Calculated properties

orthorhombic Cd₂HgH₆ [Immm]; DFT (LDA); formation enthalpy: 0.4 eV atom⁻¹
cubic PbHfO₃ [Pm3̄m]; DFT-PBE; Hill shear modulus: 86.03 GPa; Hill-averaged Young's modulus: 219.7 GPa; single-crystal elastic constant C11: 314.2 GPa; single-crystal elastic constant C12: 89.32 GPa; single-crystal elastic constant C44: 71.85 GPa; Voigt-Reuss-Hill Poisson ratio ν_VRH: 0.277
monoclinic SnSi₃C₂Ge₂ [Cm]; DFT-PBE; cell parameter a: 16.27 Å; length of lattice vector b: 3.067 Å; c-axis length: 5.295 Å; mass density: 4.710 g/cm³; mean nearest-neighbour (NN) spacing: 2.089 Å; lattice parameter β (conventional cell): 96.57 °
rhombohedral InGaSSe [R3m], +3% uniaxial deformation along [112̄0], cell otherwise fixed; DFT (LDA); average electron effective mass: 0.09 mₑ
Al7P2As5 [R3m], -0.5% biaxial strain in the (0001) plane; DFT-PBE; harmonic average of the effective mass of holes over crystal directions: 0.277 mₑ
tetragonal Cd₂ZnTe₃ [I4̄m2]; SevenNet-l3i5 (machine-learned potential); K0: 38 GPa
fluorite-type PtAl2 [Fm-3m]; PET-OMat-S (machine-learned potential); mean atomic volume: 18 Å^3/atom [measured: volume 17.20 Å³/atom (diffraction)]
SnSi4C5 [I-4m2]; DFT-r2SCAN; mean atomic volume: 11 Å^3/atom